{"formula": "AuNiTe", "sg": "P4/nmm", "xc": "HSE06", "lowest optical phonon frequency at Γ (imaginary shown as negative) [cm⁻¹]": 38.79}
{"formula": "Ir5Mn", "sg": "Cmmm", "xc": "PBEsol", "longitudinal wave speed cL in a polycrystal [km s⁻¹]": 5.567, "shear sound speed (polycrystalline) [km s⁻¹]": 3.292, "Debye temperature derived from elastic moduli [K]": 454.5}
{"formula": "4H-ZnS", "sg": "P6_3mc", "xc": "PBEsol", "lowest optical phonon frequency at Γ (imaginary shown as negative) [cm⁻¹]": 56.91, "Tr(κL)/3 at 300 K [W/mK]": 34.68, "phonon thermal conductivity perpendicular to the c-axis at 300 K [W/mK]": 35.21, "c-axis lattice thermal conductivity at 300 K [W/mK]": 33.63, "average κL at 300 K (isotopically pure) [W/mK]": 39.16, "measured": "ZnS (wurtzite, P63mc): thermal conductivity = 27 W/(m K) (in the basal plane); ZnS (zincblende, F-43m): thermal conductivity = 26.4 W/(m K) (273 K, mineral)"}
{"formula": "Zr2HfS4Se2", "sg": "Cm", "xc": "MACE-MPA-0+D3(BJ) (machine-learned potential)", "Voigt–Reuss–Hill shear modulus [GPa]": 24.18, "VRH-averaged elastic modulus E [GPa]": 60.15, "Γ-point frequency of the computational cell's topmost phonon branch [cm⁻¹]": 309.1, "Hf3S4Se2–Zr3S4Se2 mixing energy (P31m endmembers as reference) [meV atom⁻¹]": -0.612, "Poisson's ratio (Voigt–Reuss–Hill average)": 0.244}
{"formula": "AlSiAs", "sg": "Cm", "xc": "r2SCAN", "cell parameter a [Å]": 6.847, "unit cell dimension b [Å]": 3.957, "unit-cell parameter c [Å]": 9.778, "crystallographic density Dx [g/cm³]": 3.259, "mean nearest-neighbour (NN) spacing [Å]": 2.417, "average distance from As to its 4 nearest neighbors [Å]": 2.436}
{"formula": "ThSe2Cl2", "sg": "C2/m", "case": "-1.5% biaxial strain parallel to (001)", "xc": "rVV10", "strain-induced change in total energy [meV atom⁻¹]": 2.730, "average in-plane stress (tensile positive) [GPa]": -0.993}
{"formula": "GaZnTiHf", "sg": "I-4m2", "xc": "PET-MAD-S 1.6 (machine-learned potential)", "c44 [GPa]": 92.34, "Poisson's ratio (Voigt–Reuss–Hill average)": 0.268, "longitudinal wave speed cL in a polycrystal [km s⁻¹]": 4.585, "shear sound speed (polycrystalline) [km s⁻¹]": 2.580, "Debye temperature derived from elastic moduli [K]": 335.4}
{"formula": "Y3Mg2In", "sg": "P4/mmm", "xc": "PET-OMAD-S (machine-learned potential)", "lowest optical phonon frequency at Γ (imaginary shown as negative) [cm⁻¹]": 79.11}
{"formula": "PtHf2S5Se", "sg": "P3m1", "case": "uniaxial strain ε = +2% along [1-100]", "xc": "r2SCAN+D3(BJ)", "remark": "without LO-TO splitting", "ω_max(Γ) [cm⁻¹]": 333}
{"formula": "AlInPSb", "sg": "R3m", "case": "uniaxial strain ε = +2.4% along [1-100]", "xc": "SOGGA", "remark": "doubtful: differences from other cells or methods may come from unequal k-meshes, smearings or other settings; without LO-TO splitting", "ω_max(Γ) [cm⁻¹]": 422}
{"formula": "SiP", "sg": "R-3m", "xc": "RPA@r2SCAN", "ΔEf [eV/atom]": -0.18, "measured": "SiP (Cmc21): formation enthalpy = -62 kJ/mol (298 K, relative to white phosphorus)"}
{"formula": "CdO", "sg": "F-43m", "xc": "PET-OMat-S (machine-learned potential)", "Tr(κL)/3 at 300 K [W/mK]": 20.76, "average κL at 300 K (isotopically pure) [W/mK]": 21.79}
{"formula": "Ni5Zr", "sg": "Cmmm", "case": "uniaxial strain ε = +0.8% along [010]", "xc": "PBEsol", "average DOS within approximately ±0.2 eV of the Fermi level [states/eV per atom]": 1.022, "strain-induced change in total energy [meV atom⁻¹]": 0.384, "uniaxial normal stress (compression negative) [GPa]": 1.048}
{"formula": "Ag4Si", "sg": "Cmmm", "xc": "r2SCAN+SOC", "average DOS within approximately ±0.2 eV of the Fermi level [states/eV per atom]": 0.335}
{"formula": "RhNb", "sg": "P4/mmm", "case": "-0.8% biaxial strain parallel to (100)", "xc": "LDA", "cell volume per atom [Å³/atom]": 15.0, "measured": "unstrained RhNb (P4/mmm): volume = 15.38 Å³/atom (diffraction)"}
{"formula": "RhIr2V", "sg": "P4/mmm", "case": "+2% biaxial strain parallel to (110)", "xc": "LDA", "average DOS within approximately ±0.2 eV of the Fermi level [states/eV per atom]": 0.575, "mean magnitude of the group velocity on the Fermi surface [10⁵ m/s]": 4.727, "strain-induced change in total energy [meV atom⁻¹]": 23.79, "average in-plane stress (tensile positive) [GPa]": 13.95}
{"formula": "GaCd3La4", "sg": "R-3m", "xc": "HSE06", "remark": "without LO-TO splitting", "ω_max(Γ) [cm⁻¹]": 119}
{"formula": "Nb2W3Co4", "sg": "P-3m1", "xc": "AM05", "magnetization M [Bohr magnetons per atom]": 0.79}
{"formula": "In2Ga2P3Sb", "sg": "Cmm2", "xc": "r2SCAN", "cell parameter a [Å]": 8.209, "unit cell dimension b [Å]": 8.276, "unit-cell parameter c [Å]": 5.885, "crystallographic density Dx [g/cm³]": 4.849, "mean nearest-neighbour (NN) spacing [Å]": 2.476, "average distance from P to its 4 nearest neighbors [Å]": 2.496}
{"formula": "SnIn2Br2I2", "sg": "C2/m", "xc": "HSE06", "calculated bandgap [eV]": 1.58}
{"formula": "Zn2HgSSe2", "sg": "Imm2", "xc": "PET-OMat-S+D3(BJ) (machine-learned potential)", "cell volume per atom [Å³/atom]": 23.6}
{"formula": "SnLu2", "sg": "P6_3/mmc", "xc": "r2SCAN", "cell volume per atom [Å³/atom]": 25.4}
{"formula": "ThCaRb2O4", "sg": "P2/m", "case": "+1.2% biaxial strain parallel to (010)", "xc": "MS1", "cell volume per atom [Å³/atom]": 19.1}
{"formula": "ThLi2Rb2O4", "sg": "C2/m", "xc": "r2SCAN", "cell parameter a [Å]": 12.98, "unit cell dimension b [Å]": 3.669, "unit-cell parameter c [Å]": 8.706, "crystallographic density Dx [g/cm³]": 5.167, "mean nearest-neighbour (NN) spacing [Å]": 2.205, "interaxial angle β in the conventional cell [deg]": 131.8}
{"formula": "MoWTa2P4", "sg": "Pmm2", "xc": "r2SCAN+rVV10", "calculated bandgap [eV]": 0.00}
{"formula": "Pb3SeO4I2", "sg": "Amm2", "xc": "PBEsol", "Voigt–Reuss–Hill shear modulus [GPa]": 21.88, "VRH-averaged elastic modulus E [GPa]": 56.58, "Poisson's ratio (Voigt–Reuss–Hill average)": 0.293, "longitudinal wave speed cL in a polycrystal [km s⁻¹]": 3.073, "shear sound speed (polycrystalline) [km s⁻¹]": 1.663}
{"formula": "AlInPAs", "sg": "Pmm2", "case": "uniaxial strain ε = +1.5% along [001]", "xc": "r2SCAN", "cell volume per atom [Å³/atom]": 24.3}
{"formula": "ScRu2P2", "sg": "I4/mmm", "xc": "rSCAN", "cell volume per atom [Å³/atom]": 14.7}
{"formula": "RhRu3", "sg": "Pmm2", "xc": "LDA", "cell volume per atom [Å³/atom]": 13.1}
{"formula": "GeS2", "sg": "P42/nmc", "case": "+3.6% shear strain between [100] and [001]", "xc": "PBEsol on HSE06 bands with spin–orbit coupling", "remark": "doubtful", "one-third of the trace of the electron mobility tensor at 300 K [cm²/Vs]": 293.5}
{"formula": "ZnTe", "sg": "R-3m", "xc": "HSE06+D3(BJ)", "calculated Eg (direct) [eV]": 1.704, "measured": "ZnTe (cubic, F-43m): band gap = 2.26 eV (300 K)"}
{"formula": "RhSrSi", "sg": "P4/nmm", "xc": "HSE06", "compression modulus [GPa]": 42}